Simulation summary

Experimentally, unstrained SrRuO3 (Pnma) has a volume of 12.08 Å³/atom (diffraction). MACE-MPA-0 (machine-learned potential) predicts that SrRuO3 (space group I4/mcm) (+1.5% biaxial strain in the (110) plane) has a V/N of 13 Å3/atom.
As measured, KBr (Fm-3m) has a band gap of 7.3 eV (threshold of recombination-luminescence excitation). GW (G0W0@PBEsol) gives KBr (space group Pm-3m) a calculated bandgap energy of 6.5 eV.
PBE predicts that orthorhombic LaNi7In6 (space group #72) has a V/N of 17 Å3/atom.
GLLB-SC gives an atomically thin sheet of NbWReS6 a conduction-band effective mass of 1.05 m0.
MACE-MPA-0 (machine-learned potential) predicts that vacancy-ordered double perovskite Cs2PdI6 ([110] axis strained by +2%, remaining dimensions unchanged) has an elastic strain energy of 0.598 meV atom⁻¹ and a σ (uniaxial, tension positive) of 0.205 GPa.
PET-OMat-S (machine-learned potential) gives tetragonal MnFe2Pd4Ni5 (space group #99) (-1.2% biaxial strain parallel to (110)) a V/N of 13 Å3/atom.
PBEsol gives monoclinic ordered Ge0.25Si0.75O2 (space group #12) an E_form of -2.5 eV per atom.
PBE predicts that rhombohedral FeInGaO4 (space group #160) (remark: not the ground state) has a density of 5.894 g/cm³, a nearest-neighbor distance averaged over all atoms of 2.010 Å, an a-axis length of 3.364 Å, a unit-cell edge length c of 26.24 Å and an average distance from the Fe site to its 5 nearest neighbors of 2.110 Å.
PET-OMAD-S (machine-learned potential) predicts that monoclinic VMo3C2 (space group #7) (under biaxial strain of +2% in the (001) plane, other dimensions fixed) has an elastic strain energy of 17.78 meV atom⁻¹ and an average in-plane stress (tensile positive) of 11.52 GPa.
PBEsol predicts that trigonal ordered ReS1.5Te0.5 (space group #156) has a N(E) within ~0.2 eV of EF of 0.802 states/eV per atom and a highest spin moment of any atom of 0.000 Bohr magnetons.
PBEsol gives tetragonal Ca6PBiCl6 (space group #123) (remark: without LO-TO splitting) an ω_max(Γ) of 330 cm^-1.
In experiments on unstrained SnO (litharge type (B10), P4/nmm), a = 3.802, c = 4.836 Å (299 K). In experiments on unstrained SnO (tetragonal, P4/nmm), the density is 6.45 g/cm³ (298 K). PBE+D3(BJ) predicts that alpha-SnO (-0.8% biaxial strain parallel to (100)) has a unit-cell edge length c of 4.710 Å, a density of 6.448 g/cm³, a nearest-neighbor distance averaged over all atoms of 2.237 Å, a min. O–1NN distance of 2.237 Å, a first-shell O bond distance (max.) of 2.248 Å and a strain perpendicular to the (100) plane of 0.808 %.
PBE gives SiSn (space group P2/c) a minimum Sn–neighbor distance d_min of 2.797 Å.
PW91 predicts that tetragonal NiGaZn2 (space group #123) has a N(E) within ~0.2 eV of EF of 0.391 states/eV per atom.
Experimentally, Li2Pd (P6/mmm) has a volume of 14.09 Å³/atom (diffraction). PBEsol predicts that hexagonal Li2Pd (space group #191) has a V/N of 14 Å3/atom.
LDA predicts that tetragonal PbHfO3 (space group #99) has an E_form of -2.8 eV per atom.
vdW-DF-cx predicts that monoclinic Ta2NbPAs2 (space group #6) has a N(E) within ~0.2 eV of EF of 0.419 states/eV per atom.
PBE gives double perovskite Ba2ZnWO6 a calculated Eg (direct) of 3.176 eV.
MACE-MPA-0 (machine-learned potential) predicts that hexagonal Au2CdInSn (space group #187) has an E_form of -0.2 eV per atom.
PBE0 predicts that tetragonal RbK2Mn2F7 (space group #139) (+1% biaxial strain parallel to (001)) (remark: not the ground state) has a calculated bandgap energy of 4.9 eV.
PBE0@PBE predicts that trigonal InGa7Te3Se5 (space group #156) (shear strain of +2.25% between the [11-20] and [0001] directions) has a calculated bandgap energy of 1.4 eV.
LDA gives PtCoNi2Si2 (space group P3m1) a V/N of 11 Å3/atom.
PBEsol predicts that zinc-blende MgSe (fixed AgSe cell) has a nearest-neighbor distance averaged over all atoms of 2.529 Å and an average distance from the Mg site to its 4 nearest neighbors of 2.529 Å.
PBE gives Gd2MnAlO6 (space group R-3) (at 4 GPa) a calculated bandgap energy of 0.0 eV.